calcite-type ScBO3 (space group R-3c) was studied in DFT (PBEsol), where its αK_T (PBEsol, 300 K) equals 2.50 MPa/K.
Co₂TeO₆ (space group P2₁2₁2) was studied in r2SCAN+U, where its density ρ equals 6.26 g/cc and its ΔE vs. competing phases equals 44 meV atom⁻¹.
When Ta2Ni (I4/mcm) is measured, the volume is 15.55 Å³/atom (diffraction). Within DFT (PBE), Ta2Ni (space group P6222) is found to have a volume per atom of 15.8 Å3/atom.
Within r2SCAN meta-GGA, V₃Mg₂Cu₂KO₁₂ (space group C2/c) is found to have a maximum magnetic moment on an individual atom of 0.68 μB, a magnetisation μ0M of 0.00 T and a FM stabilisation energy against the most favourable competing order of -13 meV per magnetic atom.
BeCo₃W₂ (space group Cmcm) was studied in r2SCAN meta-GGA, where its bulk modulus B0 equals 242 GPa.
Within DFT (PBE), VMn₂Cl₆ (space group R3̄) is found to have a maximum magnetic moment on an individual atom of 4.32 μB, a magnetisation μ0M of 0.35 T and a FM stabilisation energy against the most favourable competing order of -58.5 meV per magnetic atom.
CoB₂O₄ (space group C2/c) was studied in r2SCAN+U, where its density ρ equals 4.35 g/cc and its ΔE vs. competing phases equals 42 meV atom⁻¹.
Na3ScZrSe5 (space group Cm) (gap: HSE06, wavelength: 589, thickness: 500) was studied in r2SCAN with independent particles and HSE06's gap, at long wavelengths, where its static refractive index in the independent-particle approximation equals 2.63 and its IPA birefringence Δn(0) in the static limit equals 0.270.
Within r2SCAN meta-GGA, C14 Laves phase Fe₂Ti (space group P6₃/mmc) (non-spin-polarized) is found to have a density ρ of 7.41 g/cc, a cohesive energy (E_coh) of 4.56 eV atom⁻¹ and a DOS at EF of 1.37 per eV per atom.
Within DFT (PBE), WTa₂ (space group Fd3̄m) is found to have a formation energy from the elements of 0.39 eV atom⁻¹.
Y2Si2O7 (space group Pnma) was studied in HSE06 hybrid DFT, where its computed minimum direct band gap equals 7.02 eV.
Within r2SCAN+rVV10, TcCr₂Li₄O₇ (space group P1) is found to have an energy gain of noncollinear order over the lowest collinear state of 0.0 meV per magnetic atom, a noncollinear stabilization energy with the crystal structure held fixed of 0.0 meV per magnetic atom, a noncoplanar stabilization energy relative to the most stable coplanar or collinear spin configuration of 0.0 meV per magnetic atom, an energy gain of the lowest magnetic state found (collinear or noncollinear) over the trial's own order of 0.0 meV per magnetic atom, a net magnetic moment per magnetic atom with unconstrained spin directions of 1.00 μB and a magnetisation μ₀M with spins free to rotate of 0.29 T.
Within r2SCAN+rVV10, WHgCa₂O₆ (space group P2₁/c) is found to have a density ρ of 7.24 g/cc, a ΔE vs. competing phases of 67 meV atom⁻¹ and a cohesive energy (E_coh) of 5.53 eV atom⁻¹.
Within r2SCAN meta-GGA, TlPdF3 (space group P63/mmc) is found to have a formation energy from the elements of -1.62 eV atom⁻¹.
In the lab, VOF2 (phase not stated) shows a density of 3.396 g/cm³ (293 K, pycnometry). VOF2 (space group Cc) was studied in r2SCAN meta-GGA, where its density ρ equals 3.47 g/cc, its ΔE vs. competing phases equals 21 meV atom⁻¹ and its cohesive energy (E_coh) equals 5.30 eV atom⁻¹.
Co₂KCsO₅ (space group R3̄m) was studied in r2SCAN meta-GGA, where its magnetic moment equals 0.00 Bohr magnetons per atom.